Simulation summary

cubic La3CSb [Pm-3m], substitutional Y impurity at the La site, site fraction 1/24
functional: SCAN+rVV10
remark: doubtful: it includes the strain energy of another functional's geometry
substitutional energy: -0.02 eV

monoclinic Pb4Cd2S3Se3(010) surface [C2/m], 18.5-Å-thick slab
functional: HSE06
remark: doubtful: it includes the strain energy of another functional's geometry
specific surface energy: 0.33 J/m2

hexagonal ordered Hf0.125Zr0.875N [P-6m2]
functional: MACE-MPA-0 (machine-learned potential)
bulk modulus B0: 233 GPa

rhombohedral Sc4RuCu2Zn [R-3m], neutral Sc-site vacancy (next to 4 Cu, 3 Ru, 6 Sc and 1 Zn), supercell size: 32 atoms, reference: pure elements
functional: PBEsol
formation energy E_f: 3.04 eV

tetragonal TaIr(001) surface [I41/amd], 10.4-Å-thick slab
functional: r2SCAN
mean nearest-neighbour distance: 2.734 Å
z_max − z_min of the slab's atomic positions: 8.650 Å
minimum atomic pair distance r_min: 2.692 Å

monoclinic Y2NiGe6 [Pm], substitutional La impurity at the Y site (10-fold site), site fraction 1/8
functional: HSE06
average DOS within approximately ±0.4 eV of the Fermi level: 0.217 states/eV per atom

trigonal Ag2Cu [P3m1]
functional: r2SCAN
unit cell dimension a: 2.826 Å
c: 20.15 Å

rhombohedral tantalum(IV) telluride [R3m], sheet, 2-layer
functional: HSE03+SOC
calculated energy gap: 0.00 eV
experiment: bulk TaTe2 (C2/m): band gap 0 eV (metallic, no gap)

tetragonal ordered Cd0.5Hg0.5S [I-42d]
functional: r2SCAN
calculated Eg (direct): 0.641 eV

tetragonal Ti4WCo3(110) surface [P4/mmm], 8.5-Å-thick slab
functional: EAM (force field)
specific surface energy: 1.77 J/m2

monoclinic Ca4Bi3SbO14 [C2/m]
functional: PBEsol
energy of mixing ΔE_mix (reference states: Ca2Bi2O7 and Ca2Sb2O7, both in space group Imma): 8.381 meV/atom

orthorhombic ScAgZrS4 [Imma]
functional: DD-r2SCANH
calculated widest gap in the density of states around EF: 1.521 eV
calculated ε(lowest unoccupied) − ε(highest occupied): 1.521 eV

rhombohedral Cr2HfZrN4 [R3m]
functional: HSE06
maximum spin magnetic moment on a single atom: 2.522 μB

hexagonal Pd2Sn [P-62m], substitutional Pb impurity at the Sn site (11-fold site), 16.7% Pb doping
functional: LDA
average DOS within approximately ±0.4 eV of the Fermi level: 0.307 states/eV per atom

ReB2-type ruthenium diboride(11-20) surface [P63/mmc], 8.7-Å-thick slab
functional: PBEsol
specific surface energy: 2.94 J/m2

orthorhombic Sr2PdCuAs4 [Amm2]
functional: vdW-DF3-opt1
calculated energy gap: 0.00 eV

rhombohedral LaPdAuAg(11-20) surface [R3m], 4.6-Å-thick slab
functional: PBEsol
average DOS within approximately ±0.2 eV of the Fermi level: 0.453 states/eV per atom

tetragonal CaMg2Cu4(100) surface [I4/mcm], 7.7-Å-thick slab
functional: EV93
workfunction: 3.48 eV

rhombohedral In4GaAsSb4(11-20) surface [R3m], 9.0-Å-thick slab
functional: PBEsol
VBM depth below vacuum: 4.65 eV

cubic TaMoNiAl(110) surface [F-43m], 10.8-Å-thick slab
functional: vdW-DF3-opt2
workfunction: 4.66 eV

BaAgBiTe3 [P21/m], (010) surface, 6.8 Å film
functional: r2SCAN
VBM depth below vacuum: 4.62 eV

MnV2Co6Ge3 [Immm]
functional: r2SCAN+rVV10
remark: doubtful: it includes the strain energy of another functional's geometry
formation enthalpy: -0.32 eV atom⁻¹

MgHfFe4 [F-43m], neutral Hf-on-Mg antisite, 24-atom cell, from the pure elements
functional: SevenNet-l3i5 (machine-learned potential)
formation energy E_f: -1.61 eV

hexagonal Ti5Sn3 [P63/mcm], substitutional Bi impurity at the Sn site, site fraction 1/12
functional: r2SCAN+SOC
remark: doubtful: it includes the strain energy of another functional's geometry
substitutional energy: 0.71 eV

monoclinic PtNiCu2Al6 [Cm]
functional: MS0
average DOS within approximately ±0.2 eV of the Fermi level: 0.192 states/eV per atom

trigonal Sc3Ag4Ge2 [P31m], neutral Ag-on-Sc antisite defect, calculated in a cell of 27 atoms
functional: PBEsol
average DOS within approximately ±0.4 eV of the Fermi level: 0.509 states/eV per atom

In2Ga2AlN5 [Cm]
functional: LDA
calculated widest gap in the density of states around EF: 0.822 eV
calculated ε(lowest unoccupied) − ε(highest occupied): 0.822 eV

hexagonal Zr2PtPdAl2 [P-6m2], neutral Zr-site vacancy, supercell size: 36 atoms, reference: pure elements
functional: LDA
remark: doubtful: it includes the strain energy of another functional's geometry
formation energy E_f: 2.30 eV

orthorhombic Ag2HgSnSe4 [Pmn21], substitutional Sb impurity at the Ag site, site fraction 1/8
functional: PBEsol0
calculated widest gap in the density of states around EF: 1.588 eV
calculated ε(lowest unoccupied) − ε(highest occupied): 1.588 eV

beta-Ti3Au [Pm-3n], Ir substituting for Au, 1 in 8
functional: SevenNet-l3i5 (machine-learned potential)
substitutional energy: -0.93 eV

CoPdNi2 [R3m], (11-20) surface, 5.1 Å film
functional: r2SCAN
average DOS within approximately ±0.2 eV of the Fermi level: 0.816 states/eV per atom
spin polarisation near the Fermi level: -68.36 %
maximum spin magnetic moment on a single atom: 2.181 μB

orthorhombic Au4Si(001) surface [C2221], 11.7-Å-thick slab
functional: rMS-RPBEl
workfunction: 4.82 eV